Simulation summary

PET-OMat-S (machine-learned potential) predicts that Co3Pd2Ni2 [R3m] has an average volume per atom of 12 A^3/atom.

GGA-PBEsol predicts that SnGe4Te5 [Cm] (-1.2% uniaxial strain along [100]) has a unit-cell parameter a of 7.350 Å, a unit cell dimension b of 4.212 Å, a density of 6.461 g/cm^3 and a shortest bond length from Te to its first coordination sphere of 2.834 Å.

MACE-MPA-0 (machine-learned potential) gives face-centered cubic Pt an average volume per atom of 16 A^3/atom. In the lab, it shows a volume of 15.08 Å³/atom (diffraction).

GGA-PBEsol gives MnSbO3 [R3m] (-1% biaxial strain in the (0001) plane) an electronic DOS in a window of about ±0.2 eV centered on the Fermi energy of 0.139 states/eV per atom, a spin polarization near the Fermi level of 98.91 %, a largest atomic spin magnetic moment of 3.640 Bohr magnetons, an E(ε) − E(0) of 2.187 meV/atom and an average in-plane stress (tensile positive) of -2.590 GPa.